DFT results

formula; symmetry; method; result; expt.
Hg2CdF6; P-62m; r²SCAN+rVV10; net magnetization 0.00 Bohr magnetons per atom; -
Ba2Sc2O5; I4122; DFT (r2SCAN); "D_calc 5.16 g/cm³; cohesive energy (E_coh) 6.30 eV atom⁻¹"; -
ClF2; P-1; diffusion Monte Carlo on cohesion (with LDA's fixed nodes, against r²SCAN+rVV10); DMC correction to the cohesive energy -0.27 eV atom⁻¹; -
ZnP2O6; No. 121; DFT (PBE); "D_calc 2.13 g/cm³; decomposition energy (negative if stable) -47 meV/atom; cohesive energy (E_coh) 4.99 eV atom⁻¹"; ZnP2O6 (amorphous): density 2.88 g/cm³ (melt-quenched glass)
BeFeCl4; No. 63; r²SCAN+rVV10; "maximum on-site magnetic moment 3.51 μB; μ_0M_s 0.00 T; E(lowest non-FM order) − E(FM) -6.7 meV per magnetic atom"; -
ThRuP; No. 194; DFT (PBEsol); volume 19.1 A^3/atom; -
Sc2MgGe2; P4/mbm; DFT (PBEsol); volume 18.9 A^3/atom; -
Mn2Cu4InSn; No. 123; DFT (r2SCAN); "G-modulus 34 GPa; elastic modulus 94 GPa"; -
Y3ScH4; No. 215; DFT (r2SCAN); "D_calc 3.95 g/cm³; cohesive energy (E_coh) 3.68 eV atom⁻¹; Fermi-level density of states 0.581 per eV per atom"; -
LiFe2Pd6Ge4; P6/mmm; DFT (r2SCAN); "maximum on-site magnetic moment 3.45 μB; μ_0M_s 0.00 T; abs(P(EF)) 0.0 %; E(lowest non-FM order) − E(FM) -90 meV per magnetic atom"; -
cubic perovskite RbMgF3; Pm-3m; DFT (r2SCAN); "D_calc 4.14 g/cm³; decomposition energy (negative if stable) -33 meV/atom; cohesive energy (E_coh) 4.56 eV atom⁻¹"; -
CaMn2P2; No. 164; r²SCAN+rVV10; volume 19.3 A^3/atom; -
Ag6V2O7; No. 148; DFT (r2SCAN); theoretical band gap Eg 1.01 eV; -
Ra3Ba2Zr3O11; No. 123; hybrid DFT (HSE06); theoretical band gap Eg 4.55 eV; -
NaInO2; No. 166; r²SCANh; theoretical band gap Eg 3.53 eV; band gap 3.9 eV (rhombohedral delafossite, powder, diffuse reflectance spectroscopy)
Rb2LiP; No. 63; HSEsol; "theoretical min. direct gap 1.56 eV; D_calc 2.82 g/cm³; decomposition energy (negative if stable) 19 meV/atom"; -